{"formula": "B19 VPt", "case": "+4.5% uniaxial strain along [001], other dimensions held", "xc": "r2SCAN meta-GGA", "lowest zone-center optical phonon frequency (negative if imaginary) [cm^-1]": 76.99}
{"formula": "ScInSe₂", "sg": "R-3m, No. 166", "xc": "r2SCAN+SOC", "volume [Å3/atom]": 25.5}
{"formula": "Ti₂Ga", "sg": "I4/mmm, No. 139", "xc": "DFT (PBEsol)", "electronic density of states near the Fermi level (within about 0.2 eV) [states/eV per atom]": 0.668, "mean Fermi velocity ⟨vF⟩ [10⁵ m/s]": 3.107, "direction-averaged Drude plasma frequency [eV]": 3.622, "ωp (basal plane) [eV]": 4.203, "Drude plasma energy ħω_p along the c axis [eV]": 2.007, "ρ0λ averaged over transport directions [10⁻¹⁶ Ω m²]": 13.72}
{"formula": "BaMg₂Cu", "sg": "R3m, No. 160", "xc": "HSE06 hybrid DFT", "electronic density of states near the Fermi level (within about 0.2 eV) [states/eV per atom]": 0.588, "mean Fermi velocity ⟨vF⟩ [10⁵ m/s]": 5.632}
{"formula": "LaYO4", "sg": "P1", "xc": "MACE-MPA-0 (machine-learned potential)", "bulk modulus B [GPa]": 101}
{"formula": "In4NP2As", "sg": "Pmm2", "xc": "optB88-vdW", "remark": "doubtful: it includes the strain energy of another functional's geometry", "formation energy [eV/atom]": -0.09}
{"formula": "Hf₂MoPt", "sg": "Fm-3m, No. 225", "xc": "r2SCAN meta-GGA", "electronic density of states near the Fermi level (within about 0.2 eV) [states/eV per atom]": 0.317, "mean Fermi velocity ⟨vF⟩ [10⁵ m/s]": 4.259, "direction-averaged Drude plasma frequency [eV]": 3.320, "ρ0λ averaged over transport directions [10⁻¹⁶ Ω m²]": 22.17}
{"formula": "C49 titanium disilicide", "case": "+2% biaxial strain in the (100) plane", "xc": "DFT-LDA", "volume [Å3/atom]": 14.0, "experimental value": "unstrained TiSi2 (Fddd): volume 14.14 Å³/atom (diffraction)"}
{"formula": "La₂ZnIn₃", "sg": "Cm, No. 8", "xc": "SevenNet-0 (machine-learned potential)", "formation energy [eV/atom]": -0.53}
{"formula": "tetragonal LiYO2", "sg": "I41/amd", "xc": "HSEsol+SOC", "lowest zone-center optical phonon frequency (negative if imaginary) [cm^-1]": -49.92}
{"formula": "W₂IrCo", "sg": "I4/mmm, No. 139", "xc": "HSE06 hybrid DFT", "electronic density of states near the Fermi level (within about 0.2 eV) [states/eV per atom]": 0.332, "mean Fermi velocity ⟨vF⟩ [10⁵ m/s]": 8.716, "VRH shear modulus G [GPa]": 181.3, "polycrystalline Young's modulus (Hill) [GPa]": 462.0, "elastic stiffness constant C11 [GPa]": 485.2, "elastic stiffness constant C12 [GPa]": 321.9}
{"formula": "BeAg2SnTe3Se", "sg": "P1", "xc": "MACE-MPA-0 (machine-learned potential)", "volume [Å3/atom]": 29.4}
{"formula": "Mg2Zn3O5", "sg": "I-4m2", "case": "-1% biaxial strain in the (001) plane", "xc": "DD-r2SCANH", "calculated direct band gap [eV]": 4.097, "experimental value": "Zn0.6Mg0.4O (alloy, wurtzite, P63mc): optical gap 4.35 eV (film, 298 K, approximate, excitonic absorption edge, barrier layers, optical transmittance)"}
{"formula": "GaAl5P6", "sg": "P-4m2", "case": "at 3 GPa", "xc": "HSE06 hybrid DFT", "calculated band gap Eg [eV]": 2.22}
{"formula": "NbCr2C2", "sg": "R-3m", "case": "+1.5% uniaxial strain along [1-100]", "xc": "r2SCAN+SOC", "remark": "doubtful: this method may have relaxed the cell to another structure than the given one", "σ (uniaxial, tension positive) [GPa]": 5.005}
{"formula": "BaSrMg4Ag6", "sg": "P6/mmm", "xc": "r2SCAN meta-GGA", "volume [Å3/atom]": 23.4}